With DFT-PBEsol, we obtain for Sr2As2O2S3 in #12 an average volume per atom of 19.8 Å3/atom.
Calculations on Rh3Ru5 in #229 with DFT-PBEsol yield an average volume per atom of 13.8 Å3/atom.
Calculations on PbMg2GeO4 in #8 with DFT-PBEsol yield an average volume per atom of 13.1 Å3/atom.
Calculations on CoCr in #221 with DFT-r2SCAN (remark: doubtful) yield an average volume per atom of 12.1 Å3/atom.
With PET-OMat-S (machine-learned potential), we obtain for CuMo8 in I4/mmm an average volume per atom of 15.4 Å3/atom.
Calculations on C40 CrSi2 in #180 (uniaxial strain ε = -2% along [11-20]) with DFT-PBEsol yield an average volume per atom of 11.4 Å3/atom. When unstrained CrSi2 (P6422) is measured, the volume is 12.02 Å³/atom (diffraction).
Calculations on C4O2Se4 in #14 (-0.75% (010) biaxial strain) with rVV10 yield an average volume per atom of 18.6 Å3/atom.
With r²SCAN+rVV10+SOC, we obtain for CCl3F3Ge in #12 (uniaxial strain ε = +3% along [100]) an average volume per atom of 21.4 Å3/atom.
Calculations on InScS2 in #194 (-0.5% (10-10) biaxial strain) with DFT-HSE06 yield an average volume per atom of 22.4 Å3/atom.
Calculations on G-phase Al12Mn (+1.5% (001) biaxial strain) with DFT-r2SCAN yield an average volume per atom of 16.0 Å3/atom.
With DFT-PBEsol, we obtain for B5PAs3Sb in R3m (+1% biaxial strain in the (0001) plane) an average volume per atom of 14.3 Å3/atom.
Calculations on Cs2RbTaS2Se2 in Cmm2 with PET-OMat-S (machine-learned potential) yield an average volume per atom of 39.4 Å3/atom.
Calculations on Pt2Zr2Te3Se5 in #6 (uniaxial strain ε = +1.6% along [010]) with BEEF-vdW yield an average volume per atom of 28.2 Å3/atom.
Calculations on IrLi2AgH6 in #164 with DFT-PBEsol yield an average volume per atom of 10.3 Å3/atom.
With PET-MAD-S 1.6 (machine-learned potential), we obtain for AuAg9 in #47 an average volume per atom of 17.5 Å3/atom.
With DFT-PBEsol, we obtain for CsInBiH in P3m1 (-2% biaxial strain in the (0001) plane) an average volume per atom of 31.5 Å3/atom.
Calculations on YMg4Eu3 in #123 with SevenNet-l3i5 (machine-learned potential) yield an average volume per atom of 31.4 Å3/atom.
With r²SCAN+D3(BJ), we obtain for C9H7P3 in #2 an average volume per atom of 13.1 Å3/atom.
With DFT-PBEsol, we obtain for Ag2CaBaAs2 in #164 (uniaxial strain ε = -1.5% along [11-20]) an average volume per atom of 23.9 Å3/atom.
With MACE-MPA-0 (machine-learned potential), we obtain for Ga2Pt4ScMg in #38 an average volume per atom of 16.7 Å3/atom.
Calculations on RuSr2S4 in #139 (P = 2 GPa) with SCAN+rVV10 yield an average volume per atom of 22.0 Å3/atom.
Calculations on Co2NiTi in #123 with PET-OMat-S (machine-learned potential) yield an average volume per atom of 11.5 Å3/atom.
With PET-OMat-S (machine-learned potential), we obtain for Pb4ZnSe2Te3 in I4mm an average volume per atom of 31.6 Å3/atom.
Calculations on Hf2Sc3N4 in #166 (uniaxial strain ε = +1% along [0001]) with DFT-HSE06 yield an average volume per atom of 13.0 Å3/atom.
With DFT (LDA), we obtain for Ge2SeS3 in Pmc21 an average volume per atom of 19.2 Å3/atom.
With r²SCAN+D3(BJ), we obtain for AuS in #225 an average volume per atom of 17.6 Å3/atom.
With vdW-DF3-opt2, we obtain for B4NP2As in Pmm2 (at 2 GPa) an average volume per atom of 13.7 Å3/atom.
Calculations on scrutinyite (PbO2) (uniaxial strain ε = -1.6% along [001]) with optPBE-vdW yield an average volume per atom of 14.4 Å3/atom. Experiment gives unstrained PbO2 (Pbcn) a volume of 13.49 Å³/atom (diffraction).
Calculations on Al2Ga3InAs2Sb4 in #1 (ordering with P1 symmetry, 50% of pairs unlike) with PET-MAD-S 1.6 (machine-learned potential) yield an average volume per atom of 27.8 Å3/atom.
With DFT-PBEsol, we obtain for TaRuNi4 in F-43m an average volume per atom of 11.8 Å3/atom.
With DFT-r2SCAN, we obtain for B19 TiPt in Pmma (-2% biaxial strain in the (100) plane) an average volume per atom of 15.1 Å3/atom. When unstrained TiPt (Pm-3m) is measured, the volume is 16.26 Å³/atom (diffraction).
Calculations on Zn2Cd3S5 in #119 with Stillinger-Weber (force field) yield an average volume per atom of 22.7 Å3/atom.